Mn2SeTe [Pmmn, No. 59] by LAK (remark: not the ground state) => mean density of states in a window of roughly ±0.2 eV centred on EF 0.080 states/eV per atom, electron spin polarization in an energy window around EF 36.37 %, maximum spin magnetic moment on a single atom 4.517 Bohr magnetons
Be2NaP3Zn2 [R3m, No. 160], R3m ordering, 67% unlike pairs by HLE16 => directional harmonic mean hole mass ⟨1/mh*⟩⁻¹ 0.420 m₀, median energy of optical transitions 4.975 eV
C6F4I2 [P21/c, No. 14], biaxially strained by -1% in the (001) plane by rVV10 => computed minimum vertical band gap 2.598 eV
ilmenite-type zinc metasilicate by TPSSh => atomic volume 9 Å^3/atom; vs measured: ZnSiO3 (C2/c): volume 11.05 Å³/atom (diffraction)
MoW6 [C2/m, No. 12] by GFN1-xTB (tight binding) => B0 248 GPa
CaGa2S4 (calcium thiogallate) [I422, No. 97] by r²SCAN => calculated density 3.296 g cm⁻³, average nearest-neighbour interatomic distance 2.397 angstrom, lattice parameter a 7.216 angstrom, length of lattice vector c 5.955 angstrom, average distance from the Ga site to its 4 nearest neighbors 2.286 angstrom
PtRu9 [P-6m2, No. 187] by N12 => computed Eg 0.0 eV
D019 Co3Pt, 120° magnetic order by WC => total magnetic moment per atom 0.0 μB per atom
Ca2Sc2O5 [P4/mmm] by rigid-ion Morse (force field) (remark: without LO-TO splitting) => highest-frequency Γ mode without LO–TO splitting 885 cm^-1
RbCaH3 (rubidium calcium hydride) [Pm-3m, No. 221], biaxially strained by +2.4% in the (001) plane by LDA => computed Eg 2.9 eV
Ca2IrZnC [P4/mmm] by PBEsol => B0 82 GPa
Co5Ti [F-43m, No. 216] by r²SCAN (remark: doubtful) => lattice parameter a 6.568 angstrom, calculated density 8.031 g cm⁻³, average nearest-neighbour interatomic distance 2.452 angstrom
AuCu3S2 [R32, No. 155], under uniaxial strain of +3% in the [0001] direction by SevenNet-l3i5 (machine-learned potential) => elastic strain energy 1.621 meV per atom, uniaxial stress (+ tensile, − compressive) 0.798 GPa
CSe2 (carbon diselenide) [Cmce, No. 64], at a pressure of 4 GPa by evGW0@r²SCAN => computed Eg 2.5 eV
Co6GeNi [P-6m2, No. 187] by HSE06 => computed Eg 0.0 eV
CsNaO4Os [I-4, No. 82] by HSE06 => computed minimum vertical band gap 2.466 eV
H3LiO2 [C2/m, No. 12] by rev-vdW-DF2 (remark: doubtful) => directional harmonic mean hole mass ⟨1/mh*⟩⁻¹ 3.378 m₀
CuSb3Sr2Zn2 [P63/mmc, No. 194], at a pressure of 1 GPa by HSE12 => computed minimum vertical band gap 0.348 eV
GeN8Si4Sn [Pm, No. 6], under uniaxial strain of -0.5% in the [100] direction by mBJ => electron band mass 0.50 m₀
MnO6PbW [P312, No. 149], parallel spin configuration by vdW-DF2 => total magnetic moment per atom 0.3 μB per atom
Ag4GaIn [Cmcm, No. 63], -1.5% (100) biaxial strain, out-of-plane dimension fixed by HSE06 => computed Eg 0.0 eV
PbGe13Si2 [P3m1] by HSE06 (remark: doubtful: it includes the strain energy of another functional's geometry) => enthalpy of formation 0.1 eV/atom
Ag2Al8Ni3Rh3 [P4/mmm, No. 123] by PBEsol => B0 165 GPa
Ag3VSe4 [Ima2] by PBEsol => atomic volume 23 Å^3/atom
Se5Te3W4 [P3m1, No. 156], biaxially strained by +1% in the (0001) plane by PET-OMat-S+D3(BJ) (machine-learned potential) => elastic strain energy 2.587 meV per atom, mean in-plane stress (negative in compression) 1.903 GPa
LaPSbY [R3m, No. 160] by MS0 => atomic volume 28 Å^3/atom
C6H22Br4N2Sn [P-1, No. 2] by vdW-DF-cx => directional harmonic mean hole mass ⟨1/mh*⟩⁻¹ 2.540 m₀
IO6PtRb [P-31m, No. 162] by SevenNet-0 (machine-learned potential) => B0 47 GPa
AlB2-type tungsten diboride by PBEsol => mean density of states in a window of roughly ±0.2 eV centred on EF 0.453 states/eV per atom, mean Fermi velocity ⟨vF⟩ 7.350 10⁵ m/s, Voigt–Reuss–Hill shear modulus 164.3 GPa, Young's modulus E in the Hill approximation 424.8 GPa, stiffness matrix element C11 634.5 GPa, stiffness matrix element C12 155.8 GPa
Sc2Te3Y [P-3m1, No. 164] by r²SCAN => atomic volume 27 Å^3/atom
AlCr3N2 [P63/mmc, No. 194] by HSE06 => enthalpy of formation -0.4 eV/atom
C14H22Cl2Cu2N4O2 [P-1, No. 2] by r²SCAN+D3(BJ) (remark: without LO-TO splitting) => highest-frequency Γ mode without LO–TO splitting 3256 cm^-1